At the SevenNet-l3i5 (machine-learned potential) level, orthorhombic Pd3Pt3Si2 in Pmmm shows a lowest zone-centre optic mode frequency (negative when imaginary) of -118.3 cm^-1.

According to GGA-PBEsol, tetragonal Pb2HfTiO6 in I4mm has a lowest zone-centre optic mode frequency (negative when imaginary) of -31.17 cm^-1, a mean electronic dielectric constant ε∞ of 6.846, an isotropically averaged refractive index n(λ → ∞) of 2.616 and a signed birefringence (nε − nω) of -0.061.

At the PBE+D3 level, trigonal GaAlAsSb in P3m1 ((0001) in-plane biaxial strain of -1.5%) shows a lowest zone-centre optic mode frequency (negative when imaginary) of 45.89 cm^-1.

According to PET-OMAD-S (machine-learned potential), trigonal WTi3N4 in P-3m1 has a lowest zone-centre optic mode frequency (negative when imaginary) of 111.6 cm^-1.

At the Stillinger-Weber (force field) level, tetragonal ordered CdS0.5Se0.5 in P-4m2 ((001) in-plane biaxial strain of -1.5%) shows a lowest zone-centre optic mode frequency (negative when imaginary) of 119.1 cm^-1.

According to r2SCAN+SOC, gallium(III) antimonide ((110) in-plane biaxial strain of +1.5%) has a lowest zone-centre optic mode frequency (negative when imaginary) of 212.8 cm^-1.

According to GGA-PBEsol, tetragonal RhCuAl2 in P4/mmm has a lowest zone-centre optic mode frequency (negative when imaginary) of 134.6 cm^-1.

According to GGA-PBE, SrF2 in Pnma has a lowest zone-centre optic mode frequency (negative when imaginary) of 52.27 cm^-1, a mean electronic dielectric constant ε∞ of 2.368 and an isotropically averaged refractive index n(λ → ∞) of 1.539. In experiments on it, the refractive index is 1.482 (at 589 nm, cation coordination 9, mean if anisotropic). In experiments on SrF2 (Fm-3m), the electronic permittivity is 2.07 (on a single crystal).

At the GGA-PBEsol level, Al3GaP4 in P-43m shows a lowest zone-centre optic mode frequency (negative when imaginary) of 112.8 cm^-1, a mean electronic dielectric constant ε∞ of 8.888, an isotropically averaged refractive index n(λ → ∞) of 2.981 and a signed birefringence (nε − nω) of 0.000.

At the rigid-ion Morse (force field) level, monoclinic titanium orthosilicate in P2 (+3% axial strain in the [001] direction) shows a lowest zone-centre optic mode frequency (negative when imaginary) of 35.27 cm^-1.

According to GGA-PBE, trigonal Cu2InGaO4 in P-3m1 has a lowest zone-centre optic mode frequency (negative when imaginary) of 47.36 cm^-1.

According to PBE+D3(BJ), trigonal GeSSe in P3m1 has a lowest zone-centre optic mode frequency (negative when imaginary) of 140.9 cm^-1.